formula; space group; case; theory; V/N [Å³ per atom]; measured
LaAlSe2; Cm; at 3 gigapascals; r²SCAN; 24.0; -
Ag5Li3; P4/mmm; at 9 gigapascals; WC; 14.6; -
MnRhCoGe; F-43m; uniaxial strain ε = -2% along [111]; GGA-PBEsol; 12.4; -
MoNi9As2; P4/mmm; -; GGA-PBEsol; 11.3; -
MnFe3Co; I4mm; -; PET-OMat-S (machine-learned potential); 11.4; -
bismuth (Bi); Pnma; at 2 gigapascals; PET-OMAD-S (machine-learned potential); 31.3; Bi (R-3m) at ambient pressure: volume 35.39 Å³/atom (diffraction)
Hg3Sn3Se4Te2; C2/m; -; r²SCAN; 27.0; -
Sc5PdGe4; P4/mmm; -; HSE; 18.7; -
LuVNO; P4/mmm; (001) plane strained biaxially by +3%; PET-OMat-S (machine-learned potential); 12.8; -
Ti2Ir5Mn; Amm2; -; r²SCAN; 14.4; -
In4GaN5; I-4m2; -; PET-OMAD-S+D3(BJ) (machine-learned potential); 14.4; -
Sn4SO7; R3; -; HSE; 12.0; -
Fe2Pt2PdNi2; C2/m; uniaxial strain ε = +0.5% along [001]; GGA-PBEsol; 12.8; -
Ti6In2N; P-3m1; -; PET-OMAD-S (machine-learned potential); 15.8; -
ditantalum nitride (Ta2N); P-31m; (0001) plane strained biaxially by +1.5%; r²SCAN; 13.5; -
Ti3Sn; Pm-3m; -; AM05; 17.4; -